Calculated properties

hybrid DFT (HSE06) predicts that cubic Laves phase ScCo2 (remark: doubtful: the cell isn't fully relaxed) has a formation enthalpy of -0.28 eV per atom. Measurements on it find a formation enthalpy of -97.49 kJ/mol (powder, direct synthesis calorimetry).
DFT (r2SCAN) predicts that Co3PtGe4 in C2/m has a formation enthalpy of -0.11 eV per atom.
DFT (PBEsol) gives Fe2Ru2Pt4Ni5 in Cm a formation enthalpy of 0.01 eV per atom.
DFT (r2SCAN) predicts that Sr2VNbO6 in C2/m (FM state) (remark: doubtful: it includes the strain energy of another functional's geometry) has a formation enthalpy of -3.17 eV per atom.
WC gives CuInSn2O6 in R3 (remark: doubtful: it includes the strain energy of another functional's geometry) a formation enthalpy of -1.42 eV per atom.
DFT (PBEsol) gives Co2InGe in Fm-3m a formation enthalpy of 0.04 eV per atom.
vdW-DF-C09 gives RbKTe5 in Cm a formation enthalpy of -0.58 eV per atom.
DFT-LDA predicts that C16H8Br2P2O2 in P21/c (remark: doubtful: it includes the strain energy of another functional's geometry) has a formation enthalpy of -0.06 eV per atom.
DFT (r2SCAN) predicts that Zr3Pt2NiGe3 in P3m1 has a formation enthalpy of -1.02 eV per atom.
DFT-LDA predicts that ScNiGa in P-62m (remark: doubtful: it includes the strain energy of another functional's geometry) has a formation enthalpy of -0.71 eV per atom.
rVV10 predicts that PbWSSe3 in Pm has a formation enthalpy of -0.28 eV per atom.
DFT (r2SCAN) gives gallium tantalate in Cmmm a formation enthalpy of -2.66 eV per atom.
DFT-LDA gives BiSbO4 in Cmmm a formation enthalpy of -1.39 eV per atom.
MS-B86bl predicts that MoZrSe3Te in Pm (remark: doubtful: it includes the strain energy of another functional's geometry) has a formation enthalpy of -0.66 eV per atom.
DFT (PBEsol) predicts that Cr2CoGe in F-43m (remark: doubtful) has a formation enthalpy of -0.04 eV per atom.
PET-OMat-S (machine-learned potential) predicts that Hg5Se2Te3 in Immm has a formation enthalpy of -0.01 eV per atom.
hybrid DFT (HSE06) predicts that NbRuMo6 in P4/mmm (remark: doubtful: it includes the strain energy of another functional's geometry) has a formation enthalpy of 0.04 eV per atom.
hybrid DFT (HSE06) gives ZrTiN2 in Cm (remark: doubtful: it includes the strain energy of another functional's geometry) a formation enthalpy of -1.78 eV per atom.
revTPSS predicts that BaZrTi2O7 in C2 has a formation enthalpy of -3.08 eV per atom.
r2SCAN-L predicts that PbSi7C2 in Cm (remark: doubtful: it includes the strain energy of another functional's geometry) has a formation enthalpy of 0.33 eV per atom.
MS1 gives silver indium selenide in Fd-3m (remark: doubtful: it includes the strain energy of another functional's geometry) a formation enthalpy of -0.29 eV per atom. In the lab, AgInSe2 (I-42d) shows a formation enthalpy of -241.8 kJ/mol.
PET-OMAD-S (machine-learned potential) gives Zn3Hg5S8 in Pm a formation enthalpy of -0.41 eV per atom.
DFT (PBEsol) gives Pd4Cu3Ge in I4/mmm a formation enthalpy of -0.29 eV per atom.
r2SCAN+D3(BJ) predicts that C18H14N2O2S2 in P21/c has a formation enthalpy of -0.11 eV per atom.
DFT (PBEsol) gives ScRu2P2 in I4/mmm a formation enthalpy of -1.02 eV per atom.
DFT (PBEsol) predicts that CdCr2SnO6 in R3 has a formation enthalpy of -1.67 eV per atom.
DFT (PBEsol) gives Al2BiO5 in C2/c a formation enthalpy of -2.23 eV per atom.
DFT (PBEsol) gives La2Fe2CSi2 in C2/m a formation enthalpy of -0.64 eV per atom.
DFT (PBEsol) gives Sc6ZrTi in Pmm2 a formation enthalpy of 0.04 eV per atom.
SevenNet-0+D3(BJ) (machine-learned potential) gives In5AsSb4 in I-4 a formation enthalpy of -0.06 eV per atom.
PET-OMat-S (machine-learned potential) gives ZrNiGe2 in P4/nmm a formation enthalpy of -0.59 eV per atom.
optB88-vdW predicts that Sc2NiAlO6 in R3 (remark: doubtful: it includes the strain energy of another functional's geometry) has a formation enthalpy of -3.00 eV per atom.